Simulation summary

Q: What does rev-vdW-DF2 give for a two-dimensional crystal of CdI2-type HfSe$_2$ (2 layers)?
A: The electron affinity is 5.23 eV.

Task: estimate the LDA result for a two-dimensional crystal of α-GeSe (3 layers).
Answer: calculated band gap 0.54 eV
When GeSe (Pnma) is measured, the band gap is 1.26 eV (nanostructure, 4 layers, diffuse reflectance).

Q: What does WC give for the (10$\bar{1}$0) face of MnBi (P6$_3$/mmc, hexagonal) (14.9 Å film)?
A: The work function is 4.30 eV.

Q: What does PET-MAD-S 1.6 (machine-learned potential) give for the (010) face of LiBC$_5$ (Amm2, orthorhombic) (15.3 Å film)?
A: The surface energy is 3.60 J/m².

Task: estimate the HSEsol result for a two-dimensional crystal of Sn$_2$Pt$_2$Se$_3$S$_5$.
Answer: calculated band gap 1.63 eV

Task: estimate the r2SCAN result for the (11$\bar{2}$0) face of Al$_5$P$_3$N$_2$ (R3m, rhombohedral) (7.2 Å film).
Answer: ionization energy 5.66 eV

Q: What does HSE06@PBE give for the (10$\bar{1}$0) face of 2H-AlN (16.3 Å film)?
A: The calculated band gap is 4.05 eV.
In the lab, bulk AlN (2H, P63mc) shows a band gap of 6.2 eV (direct).

Task: estimate the r2SCAN result for Nb$_3$W$_3$C$_5$ (Cm, monoclinic).
Answer: density of states within about 0.4 eV of the Fermi level 0.397 states/eV per atom

Q: What does LDA give for the (11$\bar{2}$0) face of Pb$_2$TeS (R$\bar{3}$m, rhombohedral) (8.7 Å film) (remark: doubtful: it includes the strain energy of another functional's geometry)?
A: The surface energy is 0.43 J/m².

Q: What does r2SCAN give for In incorporated on the Zn sublattice (In$_{Zn}$) in CuZnO$_2$ (R3m, rhombohedral) (14.3% In)?
A: The density of states within about 0.4 eV of the Fermi level is 0.544 states/eV per atom.

Task: estimate the PBE result for SnMn6YGe5 (P-6m2, no. 187).
Answer: formation energy -0.29 eV per atom

Task: estimate the PBEsol result for B3 AlAs.
Answer: mean electronic relative permittivity 9.565, long-wavelength refractive index (mean over directions) 3.093 and birefringence (extraordinary less ordinary index) 0.000
Experiment gives it an electronic permittivity of 8.16 and a refractive index of 2.95 (at 850 nm).

Task: estimate the PBEsol result for the (100) face of Au$_4$O$_3$S$_3$ (C2, monoclinic) (17.1 Å film).
Answer: electron affinity 5.57 eV

Q: What does PBEsol give for In$_3$Al$_2$Sb$_5$ (Cm, monoclinic)?
A: The volume is 32.4 Å³ per atom.

Q: What does r2SCAN give for the (110) face of Ba$_2$YNbO$_6$ (Fm$\bar{3}$m, cubic) (12.0 Å film)?
A: The surface energy is 1.39 J/m².

Task: estimate the PBEsol result for Sn incorporated on the P sublattice (Sn$_{P}$) (next to 3 Al and 1 In) in CuPt-ordered InAlP$_2$ (1 in 14).
Answer: substitution energy 2.21 eV